compound & space group & system & functional & remark & result & experiment \\
\hline
V3RhPt4 & Amm2, No. 38 & at a pressure of 8 GPa & OFR2 & - & theoretical energy gap 0.00 eV & - \\
CsY2TlTe4 & P-6m2, No. 187 & +2.4% biaxial strain parallel to (0001) & HSE12 & - & theoretical lowest direct bandgap 2.860 eV & - \\
KIrSe2 & R-3m, No. 166 & - & HSE06 & - & ρ 7.067 g cm⁻³; avg. NN distance r_NN 2.704 angstrom; unit-cell edge length a 3.853 angstrom; cell length c 21.34 angstrom; mean distance d_avg of the 3 nearest atoms from the Se site 2.523 angstrom & - \\
CaPtO3 & P63mc & - & PET-OMAD-S (machine-learned potential) & without LO-TO splitting & highest phonon wavenumber at q = 0 (without LO–TO splitting) 677 cm⁻¹ & - \\
SmAlH6 & R-3m, No. 166 & - & PBEsol+SOC & - & average DOS within approximately ±0.2 eV of the Fermi level 0.650 states/eV per atom; largest local spin magnetic moment μ_spin 5.074 μB; maximum on-site orbital magnetic moment (absolute value) 1.564 μB & - \\
VMnFeMg & P42/mmc & - & r2SCAN & doubtful & average DOS within approximately ±0.4 eV of the Fermi level 0.461 states/eV per atom; spin polarisation near the Fermi level 13.88 %; largest local spin magnetic moment μ_spin 3.645 μB; energy relative to the ordered F-43m structure 8.752 meV/atom & - \\
Ca2CdSeO6 & Fm-3m & - & HSE06 & - & ρ 4.989 g cm⁻³; avg. NN distance r_NN 2.015 angstrom; unit-cell edge length a 7.880 angstrom; mean distance d_avg of the 12 nearest atoms from the Ca site 2.793 angstrom & - \\
PtNi4 & I4/mmm, No. 139 & - & LDA & - & average DOS within approximately ±0.2 eV of the Fermi level 1.687 states/eV per atom; spin polarisation near the Fermi level -65.14 %; largest local spin magnetic moment μ_spin 0.650 μB; magnetocrystalline anisotropy K per atom (K > 0 for an easy axis) 0.351 meV/atom; uniaxial magnetocrystalline anisotropy constant K_u (positive for easy axis) 5.058 MJ/m³; μ_orb of the most magnetic element 0.044 μB & - \\
CoAu6Al & P4/mmm, No. 123 & - & PBEsol & not the ground state & V/N 16.0 Å3/atom & - \\
Nb3Ag & Pm-3n, No. 223 & - & HSE06 & - & lowest zone-center optical phonon frequency (negative if imaginary) 78.98 cm⁻¹ & - \\
ScTiCu & P4/nmm, No. 129 & - & PET-OMat-S (machine-learned potential) & without LO-TO splitting & highest phonon wavenumber at q = 0 (without LO–TO splitting) 292 cm⁻¹ & - \\
B4P3As & Amm2, No. 38 & - & GFN1-xTB (tight binding) & - & B_0 160 GPa & - \\
TaCo6Ti5 & Cmmm, No. 65 & - & PET-OMat-S (machine-learned potential) & - & V/N 13.5 Å3/atom & - \\
Zn6NPBi2 & Fm-3m, No. 225 & - & HSE06 & doubtful & average DOS within approximately ±0.2 eV of the Fermi level 0.208 states/eV per atom & - \\
rock-salt YN & Fm-3m, No. 225 & +1.6% biaxial strain parallel to (110) & MACE-MPA-0+D3(BJ) (machine-learned potential) & without LO-TO splitting & highest phonon wavenumber at q = 0 (without LO–TO splitting) 210 cm⁻¹ & - \\
C3H20N4Se10 & Fmm2, No. 42 & - & PBEsol+D3(BJ) & - & theoretical energy gap 1.17 eV & - \\
thortveitite-type Mn2As2O7 & - & spin polarisation off & HSE06 & - & theoretical energy gap 0.32 eV & - \\
NaCaSbCl6 & P312, No. 149 & - & HSE06 & - & theoretical lowest direct bandgap 4.243 eV & - \\
CrSn & P213 & - & PBEsol & not the ground state & ρ 8.455 g cm⁻³; avg. NN distance r_NN 2.642 angstrom; unit-cell edge length a 5.119 angstrom; mean distance d_avg of the 13 nearest atoms from the Sn site 2.941 angstrom & - \\
Ta3MnFe2 & P4/mmm, No. 123 & - & LDA (VWN) & doubtful & magnetic moment 0.27 μB per atom & - \\
W2MoCrN4 & P-6 & - & r2SCAN & doubtful & average DOS within approximately ±0.4 eV of the Fermi level 0.436 states/eV per atom; spin polarisation near the Fermi level 33.71 %; largest local spin magnetic moment μ_spin 1.908 μB; energy relative to the ordered P-6m2 structure -31.82 meV/atom & - \\
NbPtNi2Al4 & R3m, No. 160 & - & HSE06 & - & enthalpy of formation -0.65 eV atom⁻¹ & - \\
rutile MgF2 & P42/mnm, No. 136 & +3% biaxial strain parallel to (110) & PBEsol & without LO-TO splitting & highest phonon wavenumber at q = 0 (without LO–TO splitting) 481 cm⁻¹ & unstrained MgF2 (rutile, P42/mnm): highest zone-centre phonon = 511.2 cm⁻¹ (single crystal, 300 K, Raman spectroscopy) \\
TiNi2Pd & P4/mmm & - & HSE06 & doubtful: it includes the strain energy of another functional's geometry & enthalpy of formation -0.49 eV atom⁻¹ & - \\